Computed values

ordered Sc₀.₆In₀.₄N in C2/m, No. 12, zinc incorporated on the indium sublattice, 1-in-6 replacement | DFT-LDA | calculated maximum bandgap in the neighbourhood of the Fermi energy 1.143 eV | calculated ε(lowest unoccupied) − ε(highest occupied) 0.000 eV
Tl₃Br₂I in P-6m2, No. 187 | DFT (PBEsol) | calculated maximum bandgap in the neighbourhood of the Fermi energy 1.602 eV | calculated ε(lowest unoccupied) − ε(highest occupied) 1.602 eV
silver(I) nitrite in Imm2, No. 44, sulfur incorporated on the nitrogen sublattice, 1-in-8 replacement | DFT-LDA (remark: doubtful) | calculated maximum bandgap in the neighbourhood of the Fermi energy 0.383 eV
ordered In₀.₄Al₀.₆As in Cm, No. 8 | DFT (PBE) | calculated maximum bandgap in the neighbourhood of the Fermi energy 0.585 eV | calculated ε(lowest unoccupied) − ε(highest occupied) 0.585 eV
InGaN2 in P3m1 | HSE06@PBE | calculated maximum bandgap in the neighbourhood of the Fermi energy 1.144 eV | calculated ε(lowest unoccupied) − ε(highest occupied) 1.144 eV; vs experimental value: In0.5Ga0.5N (alloy, wurtzite, P63mc): band gap = 1.75 eV (film, 295 K, optical absorption)
KNa₂AuO₂ in Pnnm, No. 58, neutral potassium vacancy defect, 24-atom supercell | DFT (PBE) | calculated maximum bandgap in the neighbourhood of the Fermi energy 2.017 eV | calculated ε(lowest unoccupied) − ε(highest occupied) 0.000 eV
zinc-blende AlP in F-43m, neutral Al vacancy, 54-atom cell | vdW-DF-C09 (remark: doubtful: the moment doesn't fit the electron count, so bands are partly filled on this k-mesh) | calculated maximum bandgap in the neighbourhood of the Fermi energy 1.053 eV | calculated ε(lowest unoccupied) − ε(highest occupied) 0.000 eV; vs experimental value: undoped AlP (zincblende, F-43m): band gap = 2.45 eV (298 K, indirect)
Pb₃ZrTi₂O₉ in Pmm2, No. 25 | DFT (r2SCAN) | calculated maximum bandgap in the neighbourhood of the Fermi energy 2.465 eV | calculated ε(lowest unoccupied) − ε(highest occupied) 2.465 eV